Simulation summary

[WC] ordered Zr0.5Ti0.5O2 (010) (P21/m), d_slab = 5.4 Å: ionization energy = 7.2 eV
[PW91] YSc4N5 (110) (I4/mmm), d_slab = 6.9 Å: ionization energy = 3.0 eV
[LDA] BiSbSeTe2 (P21/m), atomically thin sheet, number of layers: 2: ionization energy = 5.1 eV
[revPBE+D3] tetradymite-type Sb2SeTe2 (R-3m), atomically thin sheet, number of layers: 2: ionization energy = 4.7 eV
[PBEsol] ordered PbS0.8Se0.2 (11-20) (R-3m), d_slab = 8.4 Å: ionization energy = 4.6 eV
[PBEsol] ordered Ga0.5Al0.5Te, neutral Al_Ga in a sheet, biaxial strain ε∥ = -0.8%, cell size 36 atoms (remark: doubtful): ionization energy = 5.5 eV
[HSE03] GaBAs2 (11-20) (R3m), d_slab = 7.4 Å: ionization energy = 5.3 eV
[PBE] GaAl5N6 (10-10) (P31m), d_slab = 9.4 Å: ionization energy = 5.8 eV
[PBEsol] LaTaO4 (010) (Cmc21), d_slab = 7.3 Å: ionization energy = 6.5 eV
[r²SCAN] KLaTi2O6 (100) (I-42m), d_slab = 8.2 Å: ionization energy = 6.4 eV
[HSE06@PBE] K2Be2AsP (11-20) (P-6m2), d_slab = 7.6 Å: ionization energy = 4.1 eV
[BLYP] ScInO3 (11-20) (R3c), d_slab = 5.4 Å: ionization energy = 6.2 eV
[PBE0@PBE] MgWO4 (I41/amd), (110) surface, 9.5 Å film: ionization energy = 8.8 eV
[HSE06@PBE] InP (110), d_slab = 4.2 Å: ionization energy = 5.8 eV; vs measured: ionisation energy = 5.85 eV ((110) face, photoemission)
[rVV10] ordered Sn0.25Ge0.75I2 (R-3m), atomically thin sheet, number of layers: 3: ionization energy = 5.8 eV
[PBEsol] ZnTe, slab cut parallel to the (10-10) plane, t ≈ 11 Å, outermost Te atoms replaced with S: ionization energy = 5.4 eV
[PBE+D3(BJ)] BiSb3Se2Te4 (Cm), atomically thin sheet, number of layers: 2: ionization energy = 4.8 eV
[RPBE] AlBN2, atomically thin sheet: ionization energy = 5.0 eV
[HSE06] SiP, atomically thin sheet: ionization energy = 6.1 eV
[revPBE] Al3PAsSb (010) (Cm), d_slab = 4.1 Å: ionization energy = 5.3 eV
[PBE] InGaSb2 (P3m1), (11-20) surface, 4.5 Å film: ionization energy = 5.0 eV
[HSE06] ordered LiCl0.5I0.5 (11-20) (R-3m), d_slab = 4.0 Å: ionization energy = 7.2 eV
[PBE] ScTaO4 (001) (C2/m), d_slab = 19.5 Å: ionization energy = 6.7 eV
[PBEsol] GaTaO4 (110) (I41/amd), d_slab = 4.5 Å: ionization energy = 8.0 eV